Ti3MoW2Se12 [P-62m] by PBE+D3(BJ) -> volume 20.4 Å³ per atom
rocksalt zinc(II) oxide [Fm3̄m] by PBE -> volume 10.2 Å³ per atom [measured: ZnO (P63mc): volume 11.80 Å³/atom (diffraction)]
Zn₄HfZr₃O₁₂ [R3] by PBEsol -> volume 11.6 Å³ per atom
Al₃GaAs₄ [Pm3̄m] by PET-MAD-S 1.6 (machine-learned potential) -> volume 18.4 Å³ per atom
BaSr₃Mn₄O₁₂ [P6̄m2] by PBE (remark: not the ground state) -> volume 12.4 Å³ per atom
Ta2C [Pbcn] by PBEsol -> volume 13.6 Å³ per atom [measured: Ta2C (P-3m1): volume 13.77 Å³/atom (293 K, diffraction)]
CsKAgInCl₆ [F4̄3m] by PET-OMAD-S (machine-learned potential) -> volume 27.5 Å³ per atom
Al₄AsP₃ [P4̄3m] by GFN1-xTB (tight binding) -> volume 21.4 Å³ per atom
elemental sodium (Na) [Pm3̄n] by PBE -> volume 37.4 Å³ per atom [measured: Na (Im-3m): volume 39.49 Å³/atom (293 K, diffraction)]
Ta₂NbWO₆ [Cm] by PET-MAD-S 1.6 (machine-learned potential) -> volume 11.3 Å³ per atom
Pb3Se2Te [P21/m] by PBEsol -> volume 30.0 Å³ per atom
LaRhSi₃ [I4mm] by PBE -> volume 18.2 Å³ per atom